{"formula": "La₂MgSi₂", "sg": "Immm", "xc": "DFT (r2SCAN)", "volumetric mass density [g/cm³]": 4.71, "energy above the lowest-energy combination of other phases [meV/atom]": 90, "atomization energy per atom [eV per atom]": 4.42, "DOS(EF) [per eV per atom]": 0.44}
{"formula": "ScSnF₅·H₂O", "sg": "Cm", "xc": "r2SCAN+rVV10", "formation energy [eV per atom]": -2.73}
{"formula": "AgCu6O8", "sg": "Fm-3m", "xc": "DFT (r2SCAN)", "incompressibility [GPa]": 143}
{"formula": "MgMnO₃", "sg": "C2/m", "observed": "MgMnO3 (R-3): ordered moment 2.527 μB (for Mn, 3 K, powder neutron diffraction)", "xc": "hybrid DFT (HSE06)", "largest local moment [Bohr magnetons]": 2.58, "saturation magnetization [T]": 0.00, "energetic preference for ferromagnetism over the lowest-lying alternative ordering [meV per magnetic atom]": -1}
{"formula": "Ti₆Ta₂C₇", "sg": "Fm3̄m", "xc": "DFT (r2SCAN)", "volumetric mass density [g/cm³]": 7.32, "energy above the lowest-energy combination of other phases [meV/atom]": 8, "atomization energy per atom [eV per atom]": 7.43, "DOS(EF) [per eV per atom]": 0.38}
{"formula": "KMg₁₅Zn₁₅GaTe₃₂", "sg": "P1", "xc": "HSEsol", "volume per atom [A^3/atom]": 31.0}
{"formula": "Ta₈Ni₂₃", "sg": "P4/mmm", "case": "treated as non-magnetic", "xc": "DFT (r2SCAN)", "volume per atom [A^3/atom]": 12.3}
{"formula": "Al3Mo8N16", "sg": "P2/m", "xc": "DFT (r2SCAN)", "formation energy [eV per atom]": -0.52}
{"formula": "Ba₃ZnO₄", "sg": "R3̄c", "xc": "DFT (r2SCAN)", "remark": "without LO-TO splitting", "highest optical phonon frequency at Γ [1/cm]": 579}
{"formula": "Sc₂TeSe₂", "sg": "Immm", "xc": "r2SCAN+rVV10", "modulus of rigidity [GPa]": 32, "elastic modulus [GPa]": 79}
{"formula": "Th4PdAu", "sg": "I422", "xc": "DFT (r2SCAN)", "formation energy [eV per atom]": -0.49}
{"formula": "Li₂InTe₂", "sg": "P3̄m1", "xc": "DFT (r2SCAN)", "modulus of rigidity [GPa]": 12, "elastic modulus [GPa]": 33}